Simulation summary

## Pb3InPd2 (space group #42)
DFT (PBEsol) results
atomic volume: 22.1 Å^3/atom

## Sn2Mn2Lu (space group #139)
PBEsol+SOC results
remark: not the ground state
DOS within ~0.2 eV of EF: 0.985 states/eV per atom
largest local spin magnetic moment μ_spin: 3.379 μ_B
largest single-atom μ_orb (magnitude): 0.022 μ_B

## monoclinic CdSiO3, [010] axis strained uniaxially by -1%
HSEsol results
calculated lowest direct band-gap energy E_dir: 4.337 eV
expt.: unstrained CdSiO3 (P21/c): band gap 5.1 eV (powder, 10 K, synchrotron UV-VUV luminescence excitation edge)

## ZnHg2MgSe4 (space group #160)
hybrid DFT (HSE06) results
calculated E_gap: 0.98 eV

## ZnAu3La4 (space group #25)
SevenNet-0 (machine-learned potential) results
atomic volume: 28.1 Å^3/atom

## Al7PSb6 (space group #119)
PET-OMat-S (machine-learned potential) results
elastic constant C44: 37.73 GPa
isotropic Poisson ratio (VRH): 0.265
empirically estimated Vickers hardness: 4.371 GPa
longitudinal wave velocity of the polycrystalline aggregate: 4.800 km s⁻¹
S-wave velocity of the polycrystalline material: 2.714 km s⁻¹
ΘD (elastic): 293.6 K

## C17H15NO4 (space group #1), at a pressure of 4.5 GPa
DFT (LDA) results
calculated E_gap: 2.09 eV

## IrLi2AgH6 (space group #164), (0001) plane strained biaxially by +1%, remaining dimensions unchanged
hybrid DFT (HSE06) results
calculated E_gap: 3.18 eV

## Co3P2O8 (space group #2)
PBEsol+SOC results
magnetic moment: 0.69 μ_B/atom

## TiCaF6 (space group #166)
DFT (r2SCAN) results
heat of formation: -3.83 eV atom⁻¹

## HfNb3Si2Ge2 (space group Pm), +3.6% shear strain between [001] and [010]
MACE-MPA-0 (machine-learned potential) results
strain energy: 8.539 meV per atom
tangential stress: 4.616 GPa

## CO2 phase III, at a pressure of 4 GPa
HSE06+D3 results
calculated lowest direct band-gap energy E_dir: 9.419 eV
harmonic mean of the directional hole effective masses: 2.169 m₀

## 1T-Nb2CS2, at a pressure of 1.5 GPa
rev-vdW-DF2 results
atomic volume: 15.6 Å^3/atom
expt.: Nb2CS2 (P-3m1) at ambient pressure: volume 15.82 Å³/atom (diffraction)

## CuPbSbTe3 (space group #11)
MACE-MPA-0 (machine-learned potential) results
remark: without LO-TO splitting
top zone-centre optical mode: 208 1/cm

## TaIrCo4 (space group F-43m), +0.75% biaxial strain in the (001) plane
hybrid DFT (HSE06) results
DOS within ~0.2 eV of EF: 0.387 states/eV per atom
spin polarization near the Fermi level: -75.46 %
largest local spin magnetic moment μ_spin: 2.112 μ_B

## SnRhHfLi (space group #216)
M06-SX results
calculated E_gap: 1.95 eV